* Cu$_{2}$CdSiS$_{4}$ (Pmn2$_{1}$, no. 31), at 7.5 GPa: PBEsol lowest optical phonon at the zone centre (negative if imaginary) 37.33 cm⁻¹, mean electronic relative permittivity 7.842, long-wavelength refractive index (mean over directions) 2.800
* CdHg2Zn2Se5 (R3m): PBEsol formation energy -0.44 eV per atom
* magnesium boron nitride (Mg$_{3}$BN$_{3}$) (P4/mmm, no. 123): PBEsol elastic constant C33 266.0 GPa, elastic constant C44 21.24 GPa, Poisson's ratio (Hill average) 0.312, longitudinal speed of sound in a polycrystal 8.178 km/s, transverse speed of sound in a polycrystal 4.274 km/s, elastic Debye temperature 646.7 K
* ZrWC (P-62m): r2SCAN volume 13.4 Å³ per atom
* InGaAlAs3 (P3m1), +1.5% uniaxial strain along [0001]: HSE06 computed smallest direct gap 0.934 eV
* LuAgOSe (P4/nmm, no. 129): HSE06 formation energy -2.03 eV per atom
* LiLa2RuO6 (C2/m): TASK (remark: not the ground state) hole mass (harmonic mean over directions) 2.150 m_e, largest spin moment on one atom 2.089 μB; vs experiment: LiLa2RuO6 (P21/c): ordered moment 2.2 μB (powder, for Ru, neutron diffraction)
* Au$_{2}$Cu$_{3}$In (P-62m, no. 189): PET-MAD-S 1.6 (machine-learned potential) lowest optical phonon at the zone centre (negative if imaginary) 69.03 cm⁻¹
* ordered Cd$_{0.5}$Hg$_{0.5}$Se (P-4m2, no. 115), at 8 GPa: r²SCANh computed band gap 0.81 eV
* Cd6SeS5 (P-62m): PBEsol shear modulus (Hill average) 15.31 GPa, Young's modulus (Hill average) 43.16 GPa, elastic constant C11 106.4 GPa, elastic constant C12 66.83 GPa, elastic constant C13 58.16 GPa
* TaW$_{2}$Ti$_{2}$ (I4/mmm, no. 139): PBEsol (remark: without LO-TO splitting) highest zone-center phonon 248 cm⁻¹
* NbZrGe$_{2}$As$_{2}$ (P4mm, no. 99): HSE06 volume 17.7 Å³ per atom
* GaAlBAs$_{3}$ (Imm2, no. 44): PBEsol (remark: doubtful) static dielectric constant 13.8
* InAlSe$_{2}$Te (Cm, no. 8): HSE06+D3(BJ) volume 24.6 Å³ per atom
* lead diselenide (PbSe$_{2}$) (I4/mcm, no. 140), +1.5% equibiaxial strain in (001): LDA volume 25.8 Å³ per atom
* 1T-vanadium ditelluride: r²SCAN+D3(BJ) density of states within about 0.2 eV of the Fermi level 0.727 states/eV per atom, mean Fermi velocity 2.456 10⁵ m/s, spin polarisation near the Fermi level 73.59 %, largest spin moment on one atom 1.634 μB